Simulation summary

Calculations on Ti<sub>3</sub>Pt<sub>3</sub>Al<sub>2</sub> (P6<sub>3</sub>/mcm) with DFT (r2SCAN) yield a field gradient Vzz (Ti) of -1.57 ×10²¹ V/m², a field gradient's asymmetry (Ti) of 0.13, a quadrupole coupling size (Ti) of 9.38 MHz, a highest NQR line (Ti) of 2.01 MHz, a field gradient Vzz (Al) of -0.36 ×10²¹ V/m² and a field gradient's asymmetry (Al) of 0.00.

With r2SCAN+U, we obtain for VPO4 (Pnma) a mean Bader basin volume (V) of 8.3 Å³, a mean Bader basin volume (P) of 2.7 Å³ and a mean Bader basin volume (O) of 14.7 Å³.

With r2SCAN+rVV10 shifted to the HSE06 gap, we obtain for Rb3NpSb2Te6 (C2/m) a refractive index at 589 nm (perpendicular to the ab plane) of 3.21, a refractive index at 589 nm (at 7° from b) of 4.14 and a refractive index at 589 nm (at 7° from a) of 4.19.

With DFT (r2SCAN), we obtain for Zr<sub>2</sub>CoP<sub>2</sub> (P6<sub>3</sub>/mmc) a mean Bader charge (Zr) of 1.70 e, a mean Bader charge (Co) of -0.38 e and a mean Bader charge (P) of -1.51 e.

With DFT (r2SCAN), we obtain for Y<sub>3</sub>Pt<sub>2</sub>Zn<sub>4</sub> (C2/m) a states at the Fermi level per eV per atom of its element (Y 4d) of 0.92, a states at the Fermi level per eV per atom of its element (Pt 5d) of 0.17 and a states at the Fermi level per eV per atom of its element (Zn 3d) of 0.008.

With r2SCAN+rVV10, we obtain for Cs2AgInCl6 double perovskite (Fm-3m) a bulk over shear modulus of 2.41, a longitudinal sound speed of 3.60 km/s, a transverse sound speed of 1.86 km/s, a mean sound speed of 2.08 km/s, a Debye temperature of 203 K and a minimum lattice thermal conductivity of 0.44 W/(m K).

With r2SCAN+rVV10, we obtain for Rb<sub>2</sub>NaPbCl<sub>5</sub> (Cmc2<sub>1</sub>) a band centre from the valence band top (filled shells, Cl 3p) of -1.31 eV.

Calculations on CuFeAlO<sub>4</sub> (P4<sub>1</sub>22) with hybrid DFT (HSE06) yield a theoretical band gap of 2.36 eV.

With r2SCAN+rVV10, we obtain for KScGeTe3 (P21/m) a distance to the next valence band of 0.05 eV.

Calculations on RhBO3 (R-3c) with hybrid DFT (HSE06) yield a theoretical least direct gap of 3.23 eV and a theoretical band gap with spin-orbit coupling of 3.14 eV.

Calculations on PuBr<sub>5</sub>Cl (Cm) with r2SCAN+rVV10 yield a states at the Fermi level of 0.22 per eV per atom.

Calculations on Ti<sub>2</sub>Co<sub>2</sub>Pd (P4/mbm) with DFT (r2SCAN) yield a bulk modulus of 166 GPa.

Calculations on SrCa<sub>2</sub>NpN<sub>4</sub> (Imma) with DFT (r2SCAN) yield a mean electron effective mass of 6.20 electron masses.

Calculations on CuZn<sub>2</sub>MnSe<sub>4</sub> (I-42m) with DFT (r2SCAN) yield a nearest neighbours (Cu–Se) of 2.40 Å, a nearest neighbours (Zn–Se) of 2.45 Å and a nearest neighbours (Mn–Se) of 2.48 Å.

Calculations on Nb2BS (P63/mmc) with DFT (r2SCAN) yield a plasma frequency of 5.01 eV, a rms Fermi velocity of 6.56 ×10⁵ m/s, a resistivity times mean free path of 13.2 ×10⁻¹⁶ Ω m², a lowest plasma frequency of 4.43 eV, a highest plasma frequency of 5.27 eV and a resistivity times mean free path along best axis of 11.6 ×10⁻¹⁶ Ω m².

Calculations on Zr2Ir9Zn (P4/mmm) with DFT (r2SCAN) yield a mean Bader basin volume (Zr) of 10.8 Å³, a mean Bader basin volume (Ir) of 16.6 Å³ and a mean Bader basin volume (Zn) of 9.4 Å³.

With r2SCAN+U, we obtain for Fe<sub>2</sub>As<sub>2</sub>O<sub>7</sub>·2H<sub>2</sub>O (P2<sub>1</sub>/c) a volume of 10.7 Å³ per atom. Experiment gives it a volume of 10.61 Å³/atom (120 K, diffraction).

Calculations on Sr<sub>2</sub>Ca<sub>3</sub>Pd<sub>4</sub> (P2<sub>1</sub>/c) with DFT (r2SCAN) yield a nearest neighbours (Pd–Pd) of 2.74 Å, a nearest neighbours (Ca–Pd) of 2.96 Å and a nearest neighbours (Sr–Pd) of 3.22 Å.

With r2SCAN shifted to the HSE06 gap, we obtain for barium hexafluorotitanate (BaTiF<sub>6</sub>) (R-3m) a refractive index at 589 nm (across c) of 1.60 and a refractive index at 589 nm (along c) of 1.62.

Calculations on Sr2YZrAs4 (P2/m) with r2SCAN+rVV10 (remark: metallic, and in good metals electrons carry most of the heat) yield a bulk over shear modulus of 1.85, a longitudinal sound speed of 4.70 km/s, a transverse sound speed of 2.63 km/s, a mean sound speed of 2.93 km/s, a Debye temperature of 294 K and a minimum lattice thermal conductivity of 0.63 W/(m K).

With DFT (r2SCAN), we obtain for Mn<sub>5</sub>FeCo<sub>4</sub> (P4/mmm) a permittivity at 633 nm (ε1) of 3.7 and a permittivity at 633 nm (ε2) of 17.

Calculations on Cs<sub>2</sub>LiLuAs<sub>2</sub> (Ibam) with r2SCAN+rVV10 shifted to the HSE06 gap yield a refractive index at 589 nm (along a) of 2.75, a refractive index at 589 nm (along b) of 2.76 and a refractive index at 589 nm (along c) of 2.98.

With DFT (r2SCAN), we obtain for CaCu<sub>4</sub>Ga (Cmmm) a colour CIELAB (L*) of 86, a colour CIELAB (a*) of 2, a colour CIELAB (b*) of 14 and a colour CIELAB (C*) of 14.

With DFT (r2SCAN), we obtain for LaY<sub>2</sub>In<sub>6</sub> (P6/mmm) a wavelength (dip in reflectance) of 410 nm and a reflectance (dip in reflectance) of 51 %.